DFT results

Calculations on Co3SeSn2S (R3m) with RPBE yield a density of states N(E) averaged over approximately EF ± 0.2 eV of 0.489 states/eV per atom, a spin polarization P close to the Fermi level of 43.44 % and a maximum site-projected spin moment of 0.303 μB.
Calculations on RhPtAl2 (P4/mmm) (-1.5% biaxial strain in the (001) plane) with DFT (PBEsol) yield an a-axis lattice constant of 3.043 angstrom, a c-axis lattice parameter of 5.843 angstrom, a mass per unit volume of 10.80 g/cm³, a nearest-neighbor distance averaged over all atoms of 2.590 angstrom, a shortest bond length from Pt to its first coordination sphere of 2.624 angstrom and a maximum first-shell Pt–neighbour separation r_max of 3.043 angstrom.
With PET-OMat-S (machine-learned potential), we obtain for orthorhombic HfTiSi4 (Amm2) (uniaxially strained by +2.4% along [100]) an average volume per atom of 15.5 Å^3/atom.
Calculations on Ba2FeNbO6 (P4/mmm) (P4/mmm order with 33% unlike pairs) with DFT (PBEsol) (remark: not the ground state) yield an average volume per atom of 13.0 Å^3/atom.
Calculations on Al4TeSe2S (P3m1) with PBE+D3(BJ) (remark: without LO-TO splitting) yield a highest Γ-point phonon frequency of 460 cm-1.
With MACE-MPA-0+D3(BJ) (machine-learned potential), we obtain for ZrSiC2 (R3m) an average volume per atom of 13.1 Å^3/atom.
With RPBE, we obtain for cubic ZrSn3C4 (P-43m) (uniaxially strained by +1% along [001]) an electron effective mass of 0.39 m_0.
With HSE06 hybrid DFT, we obtain for a sheet of MoS2 (on the lattice of MoSe2) an EA of 4.73 eV.
Calculations on tetragonal InGaTe2 (I4/mcm) (at 4 GPa, starting from the P4/ncc structure) with SevenNet-l3i5 (machine-learned potential) yield an enthalpy relative to the I222 phase of -49.27 meV/atom.
With vdW-DF-cx, we obtain for rhombohedral In4PbSi (R3m) an average volume per atom of 27.4 Å^3/atom.
With PET-OMat-S (machine-learned potential), we obtain for CoAgAl2 (P4/mmm) a formation energy of -0.33 eV atom⁻¹.
Calculations on rock-salt CsCl with r2SCAN+D3(BJ) yield a compression modulus of 16 GPa. Measurements on CsCl (cubic, Pm-3m) find a bulk modulus of 18 GPa (polycrystal, 293 K).
Calculations on tetragonal PbSnSeTe (P4/mmm) with PET-MAD-S 1.6 (machine-learned potential) yield an average volume per atom of 31.4 Å^3/atom.
Calculations on RbZnF3 (Pm-3m) with mBJ yield a calculated Eg of 6.78 eV.
Calculations on monoclinic WAs2 (C2/m) (-1.6% equibiaxial strain in (010)) with DFT (PBE) yield an a-axis lattice constant of 9.020 angstrom, a length of lattice vector b of 3.396 angstrom, a c-axis lattice parameter of 7.619 angstrom, a mass per unit volume of 10.88 g/cm³, a nearest-neighbor distance averaged over all atoms of 2.543 angstrom and a shortest bond length from As to its first coordination sphere of 2.431 angstrom. When WAs2 (C2/m) is measured, a = 9.079, b = 3.318, c = 7.692 Å (on the paper's own axes).
With r2SCAN+D3(BJ), we obtain for trigonal In3GaSe4 (P3m1) (-2% equibiaxial strain in (10-10)) a calculated min. direct gap of 0.625 eV.
Calculations on tetragonal FeSe (P4/nmm) (-1% equibiaxial strain in (001)) with rev-vdW-DF2 (remark: doubtful) yield an a-axis lattice constant of 3.606 angstrom, a c-axis lattice parameter of 5.525 angstrom, a mass per unit volume of 6.232 g/cm³, a nearest-neighbor distance averaged over all atoms of 2.298 angstrom, a shortest bond length from Se to its first coordination sphere of 2.298 angstrom and a maximum first-shell Se–neighbour separation r_max of 2.298 angstrom. As measured, unstrained FeSe (P4/nmm) has a density of 6.7 g/cm³ (300 K). As measured, unstrained FeSe (PbO type (B10), P4/nmm) has a = 3.773, c = 5.529 Å (low-temperature form).
Calculations on orthorhombic BaTiO3 (Amm2) (uniaxially strained by -1.5% along [010]) with DFT (PBEsol) yield an a-axis lattice constant of 3.983 angstrom, a length of lattice vector b of 5.599 angstrom, a c-axis lattice parameter of 5.698 angstrom, a mass per unit volume of 6.094 g/cm³, a nearest-neighbor distance averaged over all atoms of 2.079 angstrom and a shortest bond length from O to its first coordination sphere of 1.873 angstrom. When BaTiO3 (Amm2) is measured, a = 3.99, b = 5.669, c = 5.682 Å (diffraction, on the paper's own axes). When unstrained BaTiO3 (P4mm) is measured, the density is 6.017 g/cm³.
Calculations on M-YTaO4 with DFT (PBEsol) yield a mass per unit volume of 7.641 g/cm³, a nearest-neighbor distance averaged over all atoms of 1.966 angstrom, an a-axis lattice constant of 6.937 angstrom, a length of lattice vector b of 10.90 angstrom, a c-axis lattice parameter of 5.042 angstrom and a ∠(a, c) of the conventional cell of 130.4 degrees. When it is measured, b = 10.931 Å (powder X-ray diffraction, on the paper's own axes). When YTaO4 (phase not stated) is measured, the density is 7.5 g/cm³ (Nb-activated phosphor).
With DFT (PBEsol), we obtain for orthorhombic ZrTa (Cmmm) a compression modulus of 142 GPa.
With DFT (PBE), we obtain for rhombohedral Ni4AgCuSn2 (R-3m) (uniaxially strained by +2.25% along [0001]) a density of states N(E) averaged over approximately EF ± 0.2 eV of 0.586 states/eV per atom, a strain energy per atom of 3.842 meV/atom and a uniaxial stress (tension positive) of 3.449 GPa.
Calculations on rhombohedral ScAlO3 (R3) (R3-ordered, unlike-pair fraction 62%) with MACE-MPA-0 (machine-learned potential) yield a formation energy of -3.35 eV atom⁻¹.
With DFT (PBE), we obtain for trigonal Ga3NPAs (P3m1) (+2.4% equibiaxial strain in (11-20)) an a-axis lattice constant of 3.794 angstrom, a c-axis lattice parameter of 9.454 angstrom, a mass per unit volume of 4.737 g/cm³, a nearest-neighbor distance averaged over all atoms of 2.217 angstrom, a shortest bond length from N to its first coordination sphere of 1.993 angstrom and a maximum first-shell N–neighbour separation r_max of 2.380 angstrom.
With r2SCAN meta-GGA, we obtain for cubic CoCr2O4 (F-43m) (-2.25% equibiaxial strain in (111)) a total magnetic moment per atom of 0.86 μ_B/atom. In the lab, unstrained CoCr2O4 (normal cubic spinel, Fd-3m) shows a saturation moment per atom of 0.01143 μB (single crystal, magnetometry).